DFT results

Al3AgCo in P3m1, No. 156
functional: EAM (force field)
remark: without LO-TO splitting
highest optical phonon frequency at Γ: 308 1/cm

hexagonal La2O2S in P-3m1, No. 164, +3% biaxial strain in the (0001) plane
functional: PBEsol
remark: without LO-TO splitting
highest optical phonon frequency at Γ: 421 1/cm

galena (PbS) in Fm-3m, No. 225, +3% biaxial strain in the (001) plane
functional: PBEsol
remark: without LO-TO splitting
highest optical phonon frequency at Γ: 76 1/cm
lab value: unstrained PbS (Fm-3m): highest zone-centre phonon 65 cm⁻¹ (at 300 K)

α-Ti in P63/mmc, No. 194, +1.6% biaxial strain in the (0001) plane, other dimensions held
functional: MEAM (force field)
remark: without LO-TO splitting
highest optical phonon frequency at Γ: 245 1/cm